Simulation summary

According to HSE06 hybrid DFT, RaLuSi4N7 (space group P6_3mc) has a theoretical band gap of 4.31 eV. At the HSE06 hybrid DFT level, CaFe2Cl6 (space group C2/m) shows a theoretical band gap of 3.41 eV. At the HSE06 hybrid DFT level, Cs2InSb (space group Amm2) shows a theoretical band gap of 0.59 eV. At the HSE06 hybrid DFT level, Na5AuAs2 (space group R-3m) shows a theoretical band gap of 0.92 eV. According to HSE06 hybrid DFT, KNa2Tl3Br6 (space group C2/m) has a theoretical band gap of 3.83 eV. At the r2SCAN+U level, Ca2TiReO6 (space group P2_1/m) shows a theoretical band gap of 1.27 eV. At the HSE06 hybrid DFT level, Ba2BiAs (space group Cmcm) shows a theoretical band gap of 0.00 eV. According to HSE06 hybrid DFT, Cs3HgF6 (space group P2_1/c) has a theoretical band gap of 1.53 eV. At the HSE06 hybrid DFT level, RbCdScCl6 (space group P-31c) shows a theoretical band gap of 5.27 eV. At the r2SCAN meta-GGA level, La3ON2 (space group P-3m1) shows a theoretical band gap of 0.00 eV. At the HSE06 hybrid DFT level, Ba3WP4 (space group Pbca) shows a theoretical band gap of 1.40 eV. At the r2SCAN meta-GGA level, LaNi3Zn9 (space group C2/m) shows a theoretical band gap of 0.00 eV. At the HSE06 hybrid DFT level, bilayer ruthenate Ca3Ru2O7 shows a theoretical band gap of 0.52 eV. According to r2SCAN meta-GGA, BaEu2Ti2O7 (space group I4/mmm) has a theoretical band gap of 0.11 eV. According to r2SCAN meta-GGA, ScRhIrAl (space group F-43m) has a theoretical band gap of 0.00 eV. At the HSE06 hybrid DFT level, NiAlTeO6 (space group P4_2nm) shows a theoretical band gap of 2.14 eV. At the HSE06 hybrid DFT level, Na6SrCl8 (space group Fm-3m) shows a theoretical band gap of 6.59 eV. At the r2SCAN meta-GGA level, Rh5IrPt6 (space group Immm) shows a theoretical band gap of 0.00 eV. According to r2SCAN+U+rVV10, Na2Fe2Cl7 (space group P2_1) has a theoretical band gap of 1.27 eV. At the HSE06 hybrid DFT level, PbGeO3 (space group Pm-3m) shows a theoretical band gap of 0.86 eV. Experimentally, PbGeO3 (phase not stated) has an optical gap of 3.94 eV (powder, nanostructure, flower-like microstructures of nanorods 100-300 nm wide, optical absorption edge). According to HSE06 hybrid DFT, CsKRuF6 (space group Cm) has a theoretical band gap of 2.57 eV. At the HSE06 hybrid DFT level, CsIBr4 (space group C2/c) shows a theoretical band gap of 2.88 eV. At the r2SCAN+U level, NiWO4 (space group P2_1/c) shows a theoretical band gap of 1.31 eV. When NiWO4 (monoclinic wolframite, P2/c) is measured, the band gap is 3.0 eV (powder, 300 K, optical absorption). At the HSE06 hybrid DFT level, LaSnTe (space group P4/nmm) shows a theoretical band gap of 0.00 eV. According to HSE06 hybrid DFT, santarosaite (CuB2O4) has a theoretical band gap of 3.75 eV. As measured, CuB2O4 (I-42d) has an optical gap of 4.0 eV (roughly, the edge of charge-transfer absorption, at an unstated temperature). According to r2SCAN meta-GGA, YRh2Zn2 (space group P4/mbm) has a theoretical band gap of 0.00 eV. According to r2SCAN meta-GGA, Pb2(CN2)Cl2 (space group C2/m) has a theoretical band gap of 2.78 eV. According to HSE06 hybrid DFT, CaTe3O8 (space group C2/c) has a theoretical band gap of 3.70 eV. According to HSE06 hybrid DFT, AgAsS2 (space group P2_1/c) has a theoretical band gap of 1.23 eV. When AgAsS2 (phase not stated) is measured, the band gap is 2.11 eV (295 K, indirect, polarization parallel to crystal axis, indirect absorption edge). At the r2SCAN+rVV10 level, Y6GaTe3S2 (space group C2/m) shows a theoretical band gap of 0.00 eV. According to HSE06 hybrid DFT, Bi3InMo2O12 (space group C2/c) has a theoretical band gap of 3.96 eV. According to HSE06 hybrid DFT, Sr2InMoO6 (space group I4/mmm) has a theoretical band gap of 1.66 eV.